Compound, Symmetry, System, Theory, Remark, Result, measured
PbAs4O12, No. 148, -, HSE06 hybrid DFT, -, theoretical E_g 3.59 eV, -
MgFe2O4, C2221, -, HSE06 hybrid DFT, -, theoretical E_g^dir 3.44 eV, -
FeW4(N3)23NF, No. 1, -, r2SCAN+rVV10, the magnetic order is undecided, max. atomic moment 3.42 μ_B; μ_0M 0.05 T; energy by which FM order is favored over the best competing order 0.0 meV per magnetic atom, -
Zn3Ta2O8, C2/c, interstitial Au, "r2SCAN, against HSE06's band edges", -, donor ionization energy 1.58 eV; deepest defect level measured from the nearest band edge 1.58 eV; acceptor charge transition level referenced to the VBM 3.87 eV, -
Ba4As2Te, No. 122, -, r2SCAN+rVV10, -, volume per atom 36.6 Å3/atom, -
Co3Au2Al4, No. 139, -, r2SCAN meta-GGA, -, max. atomic moment 0.89 μ_B; μ_0M 0.10 T; spin polarization ratio at the Fermi energy (absolute value) 17 %, -
rubidium calcium trichloride, No. 62, (121) surface, r2SCAN+rVV10, -, surface formation energy 0.41 J m-2, -
AgHgVO4, Pnma, -, r2SCAN meta-GGA, -, volume per atom 14.2 Å3/atom, "AgHgVO4 (C2): volume 14.04 Å³/atom (293 K, diffraction)"